{"formula": "orthorhombic ordered RuGe0.5Si0.5", "sg": "Pmn21", "xc": "PBEsol", "electronic density of states near the Fermi level (within about 0.2 eV) [states/eV per atom]": 0.698}
{"formula": "(110)-oriented tetragonal Fe2 Ti1 V1 surface", "sg": "P4/mmm", "case": "4.1 Å thick film", "xc": "PBEsol", "electronic density of states near the Fermi level (within about 0.2 eV) [states/eV per atom]": 1.156}
{"formula": "(0001)-oriented trigonal Ga3 Pt2 surface", "sg": "P-3m1", "case": "5.2 Å thick film", "xc": "PBE", "remark": "doubtful", "electronic density of states near the Fermi level (within about 0.2 eV) [states/eV per atom]": 0.293}
{"formula": "(0001)-oriented rhombohedral O3 Ti2 surface", "sg": "R-3c", "case": "9.2 Å thick film", "xc": "LDA", "electronic density of states near the Fermi level (within about 0.2 eV) [states/eV per atom]": 0.972}
{"formula": "monoclinic ordered Hf0.8Ti0.2C", "sg": "C2/m", "xc": "PBEsol", "electronic density of states near the Fermi level (within about 0.2 eV) [states/eV per atom]": 0.143}
{"formula": "cubic Fe", "sg": "Fm-3m", "xc": "PW91", "remark": "doubtful", "electronic density of states near the Fermi level (within about 0.2 eV) [states/eV per atom]": 1.698, "⟨vF⟩ [10⁵ m/s]": 3.609}
{"formula": "rhombohedral Si2 Ta1 Ti1", "sg": "R-3m", "xc": "PBE", "electronic density of states near the Fermi level (within about 0.2 eV) [states/eV per atom]": 0.620, "⟨vF⟩ [10⁵ m/s]": 3.929}
{"formula": "(110)-oriented CsCl-type IrAl surface", "case": "14.8 Å thick film", "xc": "LDA", "electronic density of states near the Fermi level (within about 0.2 eV) [states/eV per atom]": 0.270}
{"formula": "(110)-oriented cubic Li1 Zn1 surface", "sg": "Pm-3m", "case": "8.6 Å thick film", "xc": "PBEsol", "electronic density of states near the Fermi level (within about 0.2 eV) [states/eV per atom]": 0.482}
{"formula": "fcc Co", "measured": "Co (cubic close-packed (fcc), nanocrystalline, Fm-3m): ordered moment = 1.8 μB (film, 21.6 nm, for Co, 300 K, SQUID magnetometry)", "xc": "PW91", "electronic density of states near the Fermi level (within about 0.2 eV) [states/eV per atom]": 1.130, "⟨vF⟩ [10⁵ m/s]": 3.786, "DOS spin polarization near EF [%]": -73.47, "maximum spin magnetic moment on a single atom [Bohr magnetons]": 1.664}
{"formula": "rhombohedral Ga1 Sb1 Te3", "sg": "R3m", "case": "isolated sheet, 3L", "xc": "PBEsol+D3", "remark": "doubtful", "electronic density of states near the Fermi level (within about 0.2 eV) [states/eV per atom]": 0.331}
{"formula": "MoSi2-type Cr2Al", "xc": "RPBE", "electronic density of states near the Fermi level (within about 0.2 eV) [states/eV per atom]": 0.850, "⟨vF⟩ [10⁵ m/s]": 2.754}
{"formula": "monoclinic ordered Zr0.5Ti0.5Te2", "sg": "P2/m", "case": "isolated sheet, 2L", "xc": "LDA", "remark": "doubtful", "electronic density of states near the Fermi level (within about 0.2 eV) [states/eV per atom]": 0.351}
{"formula": "(100)-oriented tetragonal Ge2 La1 Ni2 surface", "sg": "I4/mmm", "case": "4.2 Å thick film", "xc": "LDA", "remark": "doubtful", "electronic density of states near the Fermi level (within about 0.2 eV) [states/eV per atom]": 0.875}
{"formula": "TiB", "sg": "Pnma", "xc": "PBE", "electronic density of states near the Fermi level (within about 0.2 eV) [states/eV per atom]": 0.491}
{"formula": "(10-10)-oriented trigonal Al6 Co2 Ni1 Ru3 surface", "sg": "P-3m1", "case": "10.7 Å thick film", "xc": "PBEsol", "electronic density of states near the Fermi level (within about 0.2 eV) [states/eV per atom]": 0.591, "DOS spin polarization near EF [%]": -24.82, "maximum spin magnetic moment on a single atom [Bohr magnetons]": 0.984}